DFT results

SrAl2S4 (Cccm)
functional: HSE06
calculated band gap: 5.00 eV

rubidium sodium arsenide Rb<sub>2</sub>NaAs<sub>7</sub> (P1)
functional: HSE06
calculated band gap: 2.19 eV

zirconium oxide ZrO<sub>2</sub> (C2/m)
functional: r²SCAN
calculated band gap: 4.96 eV
expt.: ZrO2 (phase not stated): band gap = 5.8 eV (gate oxide)

cubic perovskite BaZrS<sub>3</sub>
functional: GW (G0W0 from r²SCAN)
calculated band gap: 1.50 eV
expt.: BaZrS3 (distorted perovskite, Pnma): band gap = 1.81 eV (ceramic, 300 K, photoluminescence)